How well do first-principles methods describe CsAgSe4 (P212121)?

### Band gap
| source | value | notes |
|---|---|---|
| DFT (PBEsol) | 1.15 eV | calculated |
| DFT (r2SCAN) | 1.52 eV | calculated |
| MVS | 1.65 eV | calculated |
| PBEsol+D3(BJ) | 1.18 eV | calculated |
| OFR2 | 1.25 eV | calculated |
| hybrid DFT (HSE06) | 2.06 eV | calculated |
| r²SCAN+rVV10 | 1.46 eV | calculated |
| measured | 1.63 eV | optical diffuse reflectance |

### Volume
| source | value | notes |
|---|---|---|
| DFT (PBEsol) | 29.47 Å³/atom | calculated |
| r²SCAN+rVV10 | 29.99 Å³/atom | calculated |
| SevenNet-l3i5 (machine-learned potential) | 33.24 Å³/atom | calculated |
| DFT (r2SCAN) | 31.86 Å³/atom | calculated |
| measured | 30.79 Å³/atom | diffraction |